Calculated properties

Crystal & Symmetry & Functional & Average volume per atom [Å^3/atom] & measured \\
\hline
BaF2 & P-62m & PET-OMAD-S (machine-learned potential) & 17 & BaF2 (Fm-3m): volume = 19.86 Å³/atom (diffraction) \\